Simulation summary

NaCu3O2 in R-3m (at 10 GPa) was studied in TPSS, where its V/N equals 13 A^3/atom.
Within r2SCAN, CaSeO₄ (calcium selenate) in I4₁/a is found to have a V/N of 12 A^3/atom.
Sn2CGe in R3m was studied in PBE, where its V/N equals 23 A^3/atom.
Within PBE, PbZrO₃ (lead zirconium oxide) in Amm2 is found to have a V/N of 15 A^3/atom. Measurements on PbZrO3 (Amm2) find a volume of 14.36 Å³/atom (diffraction).
GaIn₃Se₄ in I4̄2m (uniaxial strain ε = -0.75% along [001]) was studied in PET-OMAD-S (machine-learned potential), where its V/N equals 25 A^3/atom.
InN₆Sc₄Y in Cm (-1% biaxial strain parallel to (100)) was studied in PBEsol, where its V/N equals 12 A^3/atom.
perovskite yttrium orthochromite (+3% biaxial strain parallel to (001)) was studied in PET-OMat-S (machine-learned potential) (remark: not the ground state), where its V/N equals 12 A^3/atom.
Within PBEsol, HfNb in P2₁/m is found to have a V/N of 19 A^3/atom.
Hg2BiBr in R-3m (at 4 GPa) was studied in r2SCAN, where its V/N equals 28 A^3/atom.
InGaN2 in P3m1 was studied in SevenNet-0 (machine-learned potential), where its V/N equals 14 A^3/atom.
CuAu-ordered GaAlAs2 in P-4m2 was studied in PET-OMat-S+D3(BJ) (machine-learned potential), where its V/N equals 23 A^3/atom.
Within LDA, zinc-blende gallium(III) arsenide in F4̄3m (-0.75% biaxial strain parallel to (110)) is found to have a V/N of 22 A^3/atom. Measurements on unstrained GaAs (F-43m) find a volume of 22.59 Å³/atom (diffraction).
TaZr2NbSi4 in Pmmm was studied in PBE, where its V/N equals 17 A^3/atom.
Mo₂S₃Te in P3m1 (uniaxial strain ε = +1.5% along [0001]) was studied in PBE+D3(BJ), where its V/N equals 19 A^3/atom.
Within WC, NiPdSi₂ in P2₁/m is found to have a V/N of 13 A^3/atom.
Si₃Sn in P3m1 was studied in r2SCAN, where its V/N equals 23 A^3/atom.
Within PBE+D3(BJ), BiSb₃Se₄Te₂ in Pm is found to have a V/N of 28 A^3/atom.
Within PET-OMat-S (machine-learned potential), C₂Na₂Pd in P3̄m1 (+2.4% biaxial strain parallel to (0001)) is found to have a V/N of 19 A^3/atom.
TiO₂ (titania) in Fd3̄m (+1.5% biaxial strain parallel to (001)) was studied in PBE, where its V/N equals 25 A^3/atom. In the lab, unstrained TiO2 (P42/mnm) shows a volume of 10.39 Å³/atom (diffraction).
Within PBE, Ni₃Pd in Fm3̄m (under 2.5 GPa pressure) is found to have a V/N of 12 A^3/atom.
Within r²SCAN+rVV10, FeSe (ferrous selenide) in Fm3̄m (remark: not the ground state; doubtful) is found to have a V/N of 18 A^3/atom. Measurements on FeSe (P4/nmm) find a volume of 19.66 Å³/atom (295 K, diffraction).
Within r2SCAN, K3Sb2Cl9 in P321 is found to have a V/N of 32 A^3/atom.
Within PET-MAD-S 1.6 (machine-learned potential), delta′-NbN in P63/mmc (+0.8% uniaxial strain along [0001]) is found to have a V/N of 11 A^3/atom. As measured, unstrained NbN (P63/mmc) has a volume of 10.55 Å³/atom (diffraction).
Within PET-MAD-S 1.6 (machine-learned potential), SrTiO₃ (strontium titanium oxide) in Amm2 (uniaxial strain ε = +3% along [001]) is found to have a V/N of 12 A^3/atom. Experimentally, unstrained SrTiO3 (Pm-3m) has a volume of 11.91 Å³/atom (diffraction).
AlGa₄N₅ in R3̄m was studied in SevenNet-l3i5 (machine-learned potential), where its V/N equals 9 A^3/atom.
Within PET-MAD-S 1.6+D3(BJ) (machine-learned potential), HfO₈TiZr₂ in Immm (+1.6% biaxial strain parallel to (001)) is found to have a V/N of 12 A^3/atom.
Within PBEsol, Ge₃Ni₈Si₅ in Cm (uniaxial strain ε = -0.8% along [010]) is found to have a V/N of 12 A^3/atom.
Within WC, NbO₆ScSr₂ in Amm2 (-1.5% biaxial strain parallel to (010)) is found to have a V/N of 13 A^3/atom.
Within optB88-vdW, 2H-tungsten(IV) selenide in P6₃/mmc (+2.4% biaxial strain parallel to (0001)) is found to have a V/N of 22 A^3/atom. In the lab, unstrained WSe2 (P63/mmc) shows a volume of 20.15 Å³/atom (diffraction).
LiPd₃ in Pm3̄m was studied in revPBE, where its V/N equals 15 A^3/atom.
AlN₂Ni₆Tl in P4/mmm (+2.25% biaxial strain parallel to (001)) was studied in r2SCAN, where its V/N equals 11 A^3/atom.
Within PET-OMAD-S+D3(BJ) (machine-learned potential), Al₂Ga₅InS₈ in P3m1 is found to have a V/N of 21 A^3/atom.